Computed values

| Formula | Space group | System | Theory | Result | experiment |
|---|---|---|---|---|---|
| GdSI | Pmmn, no. 59 | - | r2SCAN+rVV10 | magnetization M 0.00 Bohr magnetons per atom | - |
| LiNiH3 | Pm-3m | - | r2SCAN | density 3.43 g/cc; decomposition energy ΔEd (compound minus competing phases) -21 meV/atom; cohesive energy 2.93 eV atom⁻¹; Fermi-level density of states 0.14 per eV per atom | - |
| IrBi4I2 | I4/m | - | HSE06 | theoretical bandgap energy 0.00 eV | - |
| K3VO4 | P-1, no. 2 | gap: HSE06 | the Bethe-Salpeter equation (on r2SCAN's bands, from HSE06's gap) | excitation energy of the lowest bright exciton (using the HSE06 band gap) 2.98 eV | - |
| LiSr2Fe2N3 | C2/c, no. 15 | - | r2SCAN | E_f -0.70 eV atom⁻¹ | - |
| LiBF4 | P1, no. 1 | - | PBE0 | mean atomic volume 14.1 Å^3/atom | LiBF4 (P3121): volume = 12.67 Å³/atom (200 K, diffraction) |
| SrMgTiO4 | P2/c, no. 13 | - | r2SCAN | mean atomic volume 13.1 Å^3/atom | - |
| FePdSn2O6 | Cmmm, no. 65 | - | r2SCAN+U | largest atom-resolved magnetic moment 3.57 μB; net magnetization 0.00 T; ferromagnetic stabilization energy relative to the lowest competing magnetic order -2 meV per magnetic atom | - |
| Ta12Os4PdSe2 | I4/mmm, no. 139 | - | r2SCAN+rVV10 | density 16.18 g/cc; decomposition energy ΔEd (compound minus competing phases) 167 meV/atom; cohesive energy 7.90 eV atom⁻¹; Fermi-level density of states 0.85 per eV per atom | - |
| Ra2NiFeO6 | R-3m, no. 166 | - | r2SCAN | E_f -2.02 eV atom⁻¹ | - |
| LuAgAs2 | P4/nmm, no. 129 | - | r2SCAN | theoretical bandgap energy 0.00 eV | - |
| KNa3HgTe3 | Pmm2, no. 25 | - | r2SCAN | mean atomic volume 34.2 Å^3/atom | - |